crystal, space group, system, theory, volume [Å³ per atom], experiment
Co2Pt3PdNi2, "Pmm2, orthorhombic", -3% biaxial strain parallel to (100), MACE-MPA-0 (machine-learned potential), 13.2, -
MoSnTe4, "P3m1, trigonal", -, rVV10, 30.1, -
3R-tantalum disulfide, "R3m, rhombohedral", -, PBE+D3(BJ), 18.7, TaS2 (Fmm2): volume = 35.06 Å³/atom (diffraction)
platinum digermanide, "Pnnm, orthorhombic", -2% biaxial strain parallel to (001), PET-MAD-S 1.6 (machine-learned potential), 17.9, unstrained PtGe2 (Pnnm): volume = 17.39 Å³/atom (diffraction)
GeSc2Se2Te2, "I-4m2, tetragonal", -, DFT-r2SCAN, 26.6, -
aluminum oxyfluoride, "Pmmn, orthorhombic", -, PBE+D3(BJ), 10.1, -
GeSi11, P-4m2, +2.4% biaxial strain in the (001) plane, revPBE, 21.7, -
Ba2ZrSnO6, "P4/mmm, tetragonal", -, DFT-PBEsol, 14.4, -